DFT results

According to DFT-HSE06, a two-dimensional (2D) nanosheet of PbSiAs2 has a calculated smallest direct gap of 1.026 eV.
According to PET-OMat-S (machine-learned potential), cubic Mo4AlSe8 in F-43m, #216 has a bulk modulus of 75 GPa.
According to PET-OMat-S (machine-learned potential), cubic Ba2AgSb in Fm-3m, #225 (+2.25% shear strain between [110] and [001]) (remark: without LO-TO splitting) has a highest zone-center phonon frequency of 91 cm-1.
At the DFT-PBE level, tetragonal Cr3P in I-42m, #121 (-2% biaxial strain in the (110) plane) shows a density of states within about 0.4 eV of the Fermi level of 1.000 states/eV per atom and a mean in-plane stress, positive in tension of -10.24 GPa.
As measured, Ga2AlN3 (alloy, P63mc) has a band gap of 4.09 eV (film, photoluminescence peak). According to PBEsol+D3, Ga2AlN3 in Cm (-4.5% biaxial strain in the (100) plane) has a calculated smallest direct gap of 2.503 eV.
According to SCAN, HfTi3O8 in C2/m (remark: doubtful: it includes the strain energy of another functional's geometry) has a formation energy of -3.50 eV/atom.
According to DFT-PBEsol, Al2PBi in R-3m (+1.2% biaxial strain in the (0001) plane) has a volume of 20.7 Å³/atom.
As measured, Co2Si (Pnma) has a volume of 10.89 Å³/atom (diffraction). At the DFT-PBEsol level, orthorhombic dicobalt silicide (Co2Si) in Pnma, #62 shows a volume of 10.2 Å³/atom.
According to PET-OMat-S (machine-learned potential), trigonal ordered Ge1.5Si1.5C in P3m1, #156 has a volume of 15.7 Å³/atom.
At the r2SCAN+SOC level, Pb5C4Ge in R3m (remark: doubtful: it includes the strain energy of another functional's geometry) shows a formation energy of 1.28 eV/atom.
At the DFT-HSE06 level, orthorhombic selenium tetrabromide (SeBr4) in P2_12_12_1, #19 shows a calculated smallest direct gap of 2.223 eV.
In experiments on unstrained CeNi4Cd (F-43m), the volume is 14.72 Å³/atom (diffraction). At the PET-OMat-S (machine-learned potential) level, cubic CeNi4Cd in F-43m, #216 (-0.75% uniaxial strain along [001]) shows a volume of 14.7 Å³/atom.
According to Tersoff (force field), GeSi2 in C2/c (-2.4% biaxial strain in the (001) plane) has a volume of 20.1 Å³/atom.
At the DFT (LDA) level, monoclinic SnGeSi in Cm, #8 shows a volume of 24.3 Å³/atom.
At the SevenNet-l3i5 (machine-learned potential) level, monoclinic ScAlSi2O7 in C2, #5 (-0.75% biaxial strain in the (100) plane) shows an energy relative to the unstrained cell of 0.916 meV/atom and a mean in-plane stress, positive in tension of -1.829 GPa.
At the LAK level, monoclinic PtAgCu2 in C2/m, #12 (remark: doubtful: it includes the strain energy of another functional's geometry) shows a formation energy of 0.03 eV/atom.